DFT results

At the PBEsol level, the (10-11) surface of TiO in P-62m (9.5 Å film) shows a specific surface energy of 1.77 J m-2.
At the r2SCAN level, a (1 0 0)-oriented surface of Cd₂ZnS₃ in C2 (d_slab = 6.0 Å) shows an average nearest-neighbor distance of 2.363 Å, a film thickness t from the outermost nuclear positions of 4.367 Å and a minimum atomic pair distance r_min of 2.254 Å.
According to PBE, a slab model of the (0001) surface of lithium bismuthide (roughly 8 Å in thickness, outermost Li sites occupied by Ag) has an average nearest-neighbor distance of 2.673 Å, a vertical height h between the lowest and highest atoms of 6.335 Å and a shortest interatomic distance between a substituted site and the remainder of the film of 2.524 Å.
At the PET-OMat-S (machine-learned potential) level, a (0001)-oriented surface of Ru₂Ir in P-3m1 (d_slab = 19.7 Å) shows a specific surface energy of 2.75 J m-2.
According to vdW-DF-cx, a 2D form of MoSTe in P-3m1 (1 ML) (remark: doubtful: it includes the strain energy of another functional's geometry) has a heat of formation of -0.50 eV per atom.
At the PBE+D3(BJ) level, a 2D form of 2H-tantalum disulfide (2-layer) shows an E_vac − E_F of 5.95 eV. Measurements on TaS2 (P63/mmc) find a work function of 5.6 eV.
According to r2SCAN, a neutral In vacancy defect (site 2 of 7) in In₇P₂As₅ in R3m (42-atom supercell, referenced to the pure elements) (remark: doubtful) has a ΔE_f of 4.03 eV.
At the r2SCAN level, a neutral O vacancy defect (site 4 of 6) in titanium orthosilicate in P2 (36 atoms per supercell) shows a calculated maximum gap around the Fermi energy of 3.247 eV and a calculated gap between the highest occupied and lowest unoccupied levels of 3.247 eV.
According to WC, a (1 1 0)-oriented surface of CsCl-type ruthenium aluminide (d_slab = 16.8 Å) (remark: doubtful: it includes the strain energy of another functional's geometry) has a specific surface energy of 2.53 J m-2.
According to r2SCAN, the (001) surface of CsGaS2-mC16 in C2/c (16.6 Å film) has a valence band maximum below the vacuum level of 5.48 eV.
At the HSE06@PBE level, the (010) surface of Ta2O5 in Cmmm (19.7 Å film) shows a calculated band gap of 2.95 eV. Experimentally, bulk Ta2O5 (phase not stated) has a band gap of 3.9 eV.
According to PBEsol, a (11-20)-oriented surface of wurtzite boron nitride (d_slab = 6.4 Å) has an electron affinity χ of 2.98 eV. In experiments on BN (cubic, F-43m), the electron affinity is -0.3 eV.
At the PBEsol level, the (0001) surface of hcp Co in P63/mmc (4.0 Å film) shows an E_vac − E_F of 5.14 eV. When it is measured, the work function is 5.1 eV (hcp, (0001) face, 300 K, photoemission).
According to GW (G0W0@PBEsol), CaMgF4 in P4/mmm has a calculated band gap of 9.75 eV.
According to PBEsol, a (0 1 0)-oriented surface of HfTiGe₂ in P2₁/m (d_slab = 5.7 Å) (remark: doubtful) has a N(E_F) of 0.498 states/eV per atom.
At the PBE level, a slab model of the (11-20) surface of Y₂CSe (ca. 7 Å thick, in the ordered crystal's own setting, outermost Se sites occupied by Te) shows a calculated E_g (direct) of 0.862 eV.